Simulation summary

| Formula | Space group | Case | Functional | Remark | Result | experiment |
|---|---|---|---|---|---|---|
| Hg1 O4 S1 | Pmn2_1, No. 31 | - | HSE06+D3 | - | enthalpy of formation -1.12 eV/atom | formation enthalpy = -704.17 kJ/mol (298 K) |
| Y2C electride | R-3m | - | r2SCAN+D3 | - | enthalpy of formation -0.42 eV/atom | - |
| α-Cd3As2 | I4_1/acd, No. 142 | - | LAK | - | lattice parameter a 13.013 angstrom; c-axis length 26.168 angstrom | a = 12.67, c = 25.48 Å (α, body-centered tetragonal, single crystal, X-ray Weissenberg photographs) |
| B4C | Cm | - | optB86b-vdW | - | longitudinal sound velocity 14.1 km/s; vT 8.84 km/s; characteristic Debye temperature Θ 1490 K | B4C (R-3m): longitudinal speed of sound = 13.7 km/s (ceramic), transverse speed of sound = 8.7 km/s (typical polycrystalline ceramic, density 2.52 g/cm3), Debye temperature = 1370 K (calorimetric) |
| Lu5 Si3 | P6_3/mcm, No. 193 | - | PBE | - | mean atomic volume 22.4 Å3/atom | volume = 22.35 Å³/atom (diffraction) |
| Heusler Ru2TiSn | - | - | optB86b-vdW | - | enthalpy of formation -0.57 eV/atom | - |
| Au2 Zr1 | I4/mmm, No. 139 | - | vdW-DF3-opt2 | - | spin moment at the Zr site 0.00 μ_B | - |
| Ce1 Cu2 Si2 | I4/mmm, No. 139 | - | PBE0 | - | spin moment at the Ce site 0.98 μ_B | ordered moment = 0.1 μB (for Ce, spin-density wave, stoichiometric, approximate, neutron scattering) |
| δ-Y2S3 | P21/m | - | HSEsol | - | mean atomic volume 23.1 Å3/atom | volume = 23.57 Å³/atom (293 K, diffraction) |
| Br2 Ti1 | P-3m1, No. 164 | - | HSE06+D3 | in its own antiferromagnetic order | magnetic moment 0.00 Bohr magnetons per atom | - |
| scheelite-type BaMoO4 | I41/a | - | PBEsol, harmonic, on the crystal relaxed again in that | without LO-TO splitting | highest Γ-point phonon frequency 892 cm⁻¹ | highest zone-centre phonon = 892 cm⁻¹ (spontaneous Raman) |
| 1T-CrTe2 | P-3m1, No. 164 | - | r2SCAN | - | mean atomic volume 26.8 Å3/atom | - |
| B1 Bi3 O9 Te1 | P6_3, No. 173 | on the r2SCAN structure | QSGW with the vertex | - | theoretical smallest direct band-gap energy Eg,dir 5.24 eV | - |
| skutterudite CoSb3 | - | - | AM05 | - | lattice parameter a 8.975 angstrom | a = 9.039 Å |
| C2 K2 Mg1 O6 | R-3m, No. 166 | - | optB86b-vdW | - | aggregate shear modulus 26.1 GPa; Young's modulus of a randomly oriented polycrystal 68.8 GPa; isotropic transverse contraction ratio 0.318; c11 175 GPa; c12 54.4 GPa; c13 30.6 GPa | - |
| epsilon-FeSi | - | - | vdW-DF3-opt2 | - | lattice parameter a 4.431 angstrom | a = 4.483 Å |
| Cs2 Ge3 S8 Zn1 | P2_1/c, No. 14 | on the r2SCAN+rVV10 structure | r2SCANh | it relaxed far from the starting structure | theoretical bandgap 3.10 eV | Cs2 Ge3 S8 Zn1 (phase not stated): band gap = 3.32 eV |
| NaCl-type TbN | - | - | BLYP | 4f levels left out | theoretical smallest direct band-gap energy Eg,dir 0.51 eV | - |
| benitoite-type BaTiSi3O9 | - | - | optB88-vdW | - | lattice parameter a 6.675 angstrom; c-axis length 9.847 angstrom | a = 6.6, c = 9.71 Å (benitoite) |
| Au2 Y1 | I4/mmm, No. 139 | - | vdW-DF2 | - | mean atomic volume 23.5 Å3/atom | - |
| Cr1 Cs2 O4 | Pnma, No. 62 | - | BEEF-vdW | - | lattice parameter a 8.686 angstrom; lattice parameter b 6.504 angstrom; c-axis length 11.582 angstrom | a = 8.363, b = 6.226, c = 11.135 Å (diffraction, on the paper's own axes) |
| B1 Li1 O3 Sr1 | P2_1/c, No. 14 | - | HSE06 | - | mean atomic volume 11.8 Å3/atom | volume = 11.64 Å³/atom (diffraction) |
| chalcopyrite CdSnAs2 | I-42d | on the r2SCAN+rVV10 structure | HSE06 with spin-orbit coupling | - | theoretical smallest direct band-gap energy Eg,dir 0.19 eV | band gap = 0.22 eV (polycrystal, 98% dense, thermal activation of high-temperature resistivity) |
| MgAl2O4 spinel | Fd-3m, No. 227 | - | r2SCAN+rVV10 | - | lattice parameter a 8.070 angstrom | a = 8.083 Å (spinel, quenched from 1073 K, X-ray diffraction) |